{"compound": "NaLiTa2O6", "space_group": "Amm2", "method": "DFT (PBE)", "atomic volume [Å³ per atom]": 12.6}
{"compound": "ZnHgI4", "space_group": "P-4m2", "system": "-0.8% uniaxial strain along [100]", "method": "r2SCAN+rVV10", "atomic volume [Å³ per atom]": 37.8}
{"compound": "Au", "space_group": "Fm-3m", "method": "DFT (PBE)", "atomic volume [Å³ per atom]": 18.2, "experiment": "volume = 16.88 Å³/atom (293 K, diffraction)"}
{"compound": "CsCuSnN2", "space_group": "P-4m2", "method": "DFT (PBEsol)", "atomic volume [Å³ per atom]": 19.6}
{"compound": "TiTaW6", "space_group": "Pmmm", "method": "DFT (PBEsol)", "atomic volume [Å³ per atom]": 15.8}
{"compound": "SnGeS3Se", "space_group": "P1", "system": "(001)-plane biaxial strain: +3%", "method": "DFT (PBEsol)", "atomic volume [Å³ per atom]": 26.9}
{"compound": "B2 NiAl", "system": "(110)-plane biaxial strain: -1.6%", "method": "DFT (PBE)", "atomic volume [Å³ per atom]": 11.9, "experiment": "unstrained NiAl (Pm-3m): volume = 11.96 Å³/atom (diffraction)"}
{"compound": "W2N", "space_group": "P-3m1", "method": "DFT (PBE)", "atomic volume [Å³ per atom]": 12.4}
{"compound": "Ag2InGaTe4", "space_group": "Fmm2", "method": "PET-OMAD-S (machine-learned potential)", "atomic volume [Å³ per atom]": 31.6}
{"compound": "Si5Ge3", "space_group": "P-43m", "system": "under uniaxial strain of -0.75% in the [110] direction", "method": "DFT (r2SCAN)", "atomic volume [Å³ per atom]": 21.0}
{"compound": "LaThW2B8", "space_group": "Amm2", "system": "(001)-plane biaxial strain: +0.75%", "method": "r2SCAN+D3(BJ)-ATM+SOC", "atomic volume [Å³ per atom]": 11.5}
{"compound": "SnGeS2Se2", "space_group": "Pm", "system": "under uniaxial strain of +1.6% in the [001] direction", "method": "PBE+D3(BJ)", "atomic volume [Å³ per atom]": 22.6}
{"compound": "zinc-blende InAs", "space_group": "F-43m", "method": "CHGNet 0.3.0 (machine-learned potential)", "atomic volume [Å³ per atom]": 29.6, "experiment": "volume = 27.79 Å³/atom (diffraction)"}
{"compound": "Be10ZnCdO12", "space_group": "P1", "system": "(010)-plane biaxial strain: +3%", "method": "DFT (PBE)", "atomic volume [Å³ per atom]": 8.4}
{"compound": "TiPtSi2", "space_group": "P4/mmm", "method": "DFT (PBE)", "atomic volume [Å³ per atom]": 14.3}
{"compound": "SnPb", "space_group": "Fm-3m", "method": "DFT (PBE)", "atomic volume [Å³ per atom]": 31.8}
{"compound": "Sr2BiTaO6", "space_group": "P4/mmm", "method": "DFT (r2SCAN)", "atomic volume [Å³ per atom]": 15.2}
{"compound": "Mg4NiZnGe2", "space_group": "P-3m1", "method": "DFT (PBE)", "atomic volume [Å³ per atom]": 19.0}
{"compound": "MgZn3O4", "space_group": "Amm2", "method": "rigid-ion Morse (force field)", "atomic volume [Å³ per atom]": 12.3}
{"compound": "Hg10SSe8Te", "space_group": "Cm", "method": "DFT (PBEsol)", "atomic volume [Å³ per atom]": 29.2}
{"compound": "rhombohedral MoS2", "method": "r2SCAN+rVV10", "atomic volume [Å³ per atom]": 18.0, "experiment": "volume = 17.73 Å³/atom (diffraction)"}
{"compound": "LaY2LuO6", "space_group": "Cm", "system": "(100)-plane biaxial strain: +1.5%", "method": "MACE-MPA-0 (machine-learned potential)", "atomic volume [Å³ per atom]": 14.8}
{"compound": "TaSnSe4", "space_group": "P2/m", "system": "under uniaxial strain of +3% in the [001] direction", "method": "PBE+D3(BJ)", "atomic volume [Å³ per atom]": 24.5}
{"compound": "In5SbAs4", "space_group": "R3m", "method": "GFN1-xTB (tight binding)", "atomic volume [Å³ per atom]": 29.4}